Computed values

AK13 predicts that MgInCl3 in Pm-3m has a calculated widest gap near the Fermi level of 5.208 eV and a calculated gap between filled and empty levels of 5.208 eV.
HSE12s gives a (100)-oriented BaPd2Sb2 surface in P4/nmm (4.7 Å film) a calculated band gap of 0.00 eV.
PET-MAD-S 1.6+D3(BJ) (machine-learned potential) gives RhSbS3 in P21/m (remark: without LO-TO splitting) a highest zone-center phonon of 333 cm⁻¹.
DFT-HSE06 gives a neutral N vacancy in K3H2GeNO3 in P-1 (40-atom cell) a mean outward shift of the defect site's first shell of neighbours of 0.026 Å and a largest shift of a host atom of 1.306 Å.
DFT (LDA) predicts that Ba-site Sr (Sr_{Ba}) (10-fold site) in Ba3V2O8 in R-3m (8.33% Sr) has a calculated widest gap near the Fermi level of 3.756 eV and a calculated gap between filled and empty levels of 3.756 eV. Experimentally, undoped Ba3V2O8 (R-3m) has a band gap of 3.57 eV (powder, UV-vis diffuse reflectance).
SevenNet-0 (machine-learned potential) gives the (10-10) surface of Pb2Sn2S3Se in R-3m (3.6 Å film) a surface energy of 0.31 J/m².
PET-OMAD-S (machine-learned potential) predicts that Nb8In in I4/mmm has a formation energy of 0.03 eV per atom.
r2SCAN-L predicts that a neutral S-on-Zr antisite (SZr) (site 2 of 2) in ZrS2 in C2/m (36-atom cell) has a calculated widest gap near the Fermi level of 1.225 eV and a calculated gap between filled and empty levels of 1.225 eV. Measurements on undoped ZrS2 (P-3m1) find a band gap of 1.82 eV.